First-principles data

LDA predicts that Co₃Fe in P2/m (remark: doubtful: it includes the strain energy of another functional's geometry) has a formation energy of 0.0 eV/atom.

When BN (P63mc) is measured, the formation enthalpy is -263.2 kJ/mol (powder, 298.15 K, fluorine bomb calorimetry). r2SCAN gives w-BN in P6₃mc a formation energy of -1.3 eV/atom.